Computed values

Task: estimate the LDA result for cubic Mg2Sn (remark: without LO-TO splitting).
Answer: ω_max(Γ) 223 cm^-1
When Mg2Sn (Fm-3m) is measured, the highest zone-centre phonon is 221 cm⁻¹ (antifluorite, ceramic, 300 K, Raman spectroscopy).

Task: estimate the HSE result for BaCdSr2Te4 in P2/m (remark: doubtful: it includes the strain energy of another functional's geometry).
Answer: ΔH_f -1.50 eV/atom